PBEsol run on Ni5Pr (P6/mmm, #191) finished: longitudinal sound speed cl = 5.35 km s⁻¹, shear wave velocity = 2.81 km s⁻¹, θD = 391 K; vs measured: Debye temperature 334 K (calorimetric)
BEEF-vdW run on PtMn (P4/mmm, #123) finished: formation energy = -0.56 eV atom⁻¹
HSE06+D3 run on half-Heusler BiPtLu finished: volume per atom = 23.0 Å³ per atom
PBE+D3 run on spinel Cr2MnS4 (Fd-3m, #227) (remark: D3 may have made this false) finished: formation energy = -0.84 eV atom⁻¹
HSE06 with spin-orbit coupling run on V3BiPb3O12 (Cc, #9), on the r2SCAN structure finished: calculated min. direct gap = 3.54 eV
r2SCAN+D4 run on Pt2Tm (Fd-3m, #227) finished: volume per atom = 18.1 Å³ per atom; vs measured: volume 17.97 Å³/atom (diffraction)
r²SCAN run on bcc Cr finished: cohesive energy = 3.49 eV atom⁻¹; vs measured: cohesive energy 4.1 eV per atom (sublimation energy)
optB88-vdW run on CdYb2S4 thiospinel finished: formation energy = -1.48 eV atom⁻¹
HSE06 run on LBO (LiB3O5) (Pna21) finished: volume per atom = 8.9 Å³ per atom; vs measured: volume 8.97 Å³/atom (248 K, diffraction)
HSEsol run on HgSb4S8 (C2/c) finished: cell length a = 21.409 Å, length of lattice vector b = 3.973 Å, c lattice constant = 30.020 Å, interaxial angle β = 103.95 degrees
revPBE+D3 run on Mo2FeBi3O12 (C2/c, #15) (remark: D3 may have made this false) finished: spin moment per Fe atom = 3.59 μB
LC-ωPBE run on marcasite-type OsP2, on the r2SCAN structure finished: calculated E_gap = 5.64 eV; vs measured: band gap 1.13 eV (powder, 298 K, diffuse reflectance)
rev-vdW-DF2 run on CrP4 (C2/c, #15) finished: formation energy = -0.33 eV atom⁻¹
RPBE run on witherite (BaCO3) finished: volume per atom = 16.6 Å³ per atom; vs measured: volume 15.23 Å³/atom (diffraction)
optB86b-vdW run on ω-WB2 finished: cell length a = 3.012 Å, c lattice constant = 14.045 Å; vs measured: a = 2.981 Å (powder, 300 K, X-ray diffraction)
revPBE run on vaesite (NiS2) (remark: in its own antiferromagnetic order) finished: net spin moment = 0.00 μ_B/atom
vdW-DF3-opt2 run on hcp Mg (P6_3/mmc, #194) (remark: without LO-TO splitting) finished: highest phonon wavenumber at q = 0 (without LO–TO splitting) = 244 cm^-1; vs measured: highest zone-centre phonon 7.23 THz, or 241 cm⁻¹ (hcp, 290 K, Γ3+ mode, from force-constant fit to measured phonon data)
revTPSS run on bcc Ta finished: longitudinal sound speed cl = 4.24 km s⁻¹, shear wave velocity = 2.06 km s⁻¹, θD = 263 K; vs measured: longitudinal speed of sound 4.16 km/s (300 K, Hill average of single-crystal elastic constants), transverse speed of sound 2.031 km/s (298 K, quasi-isotropic), Debye temperature 240 K (low-temperature value)
BEEF-vdW run on olivine ZnTm2S4 finished: formation energy = -1.75 eV atom⁻¹
HSE06, corrected for spin-orbit coupling run on defect chalcopyrite In2CdTe4 (I-4, #82) finished: calculated min. direct gap = 1.38 eV; vs measured: smallest direct gap 1.25 eV
RPBE run on ZnY2BaO5 (Pnma, #62) finished: calculated min. direct gap = 3.18 eV
rVV10 run on ordered chalcopyrite SnZnP2 finished: volume per atom = 23.5 Å³ per atom
r2SCANh run on layered LiCoO2 (R-3m), on the r2SCAN+U structure finished: calculated E_gap = 3.40 eV
HSEsol run on beta-AlLi finished: volume per atom = 15.7 Å³ per atom
revTPSS run on hcp Os finished: volume per atom = 13.9 Å³ per atom; vs measured: volume 13.99 Å³/atom (diffraction)
PBE0 run on sanbornite (BaSi2O5) finished: calculated E_gap = 7.33 eV
r²SCAN run on Rh2TiSn (I4/mmm) finished: cell length a = 4.123 Å
r2SCANh run on L21 GaMnRu2 finished: formation energy = -0.34 eV atom⁻¹
MS2 run on delafossite CrPdO2 (remark: in its own antiferromagnetic order) finished: net spin moment = 0.00 μ_B/atom
PBEsol run on NbSe3 (P21/m) finished: cell length a = 10.071 Å, length of lattice vector b = 3.453 Å, c lattice constant = 15.473 Å, interaxial angle β = 108.94 degrees
PET-OMat (a learned potential that was trained on PBE), at its own relaxed structure and not DFT's run on Re2O7 (P212121) finished: formation energy = -1.50 eV atom⁻¹; vs measured: formation enthalpy -296.7 kcal/mol (298 K, recommended mean of two measurements)
LC-ωPBE run on Tl3VS4 (I-43m), on the r2SCAN+rVV10 structure finished: calculated E_gap = 7.31 eV; vs measured: band gap 1.76 eV (cubic, photoconductivity)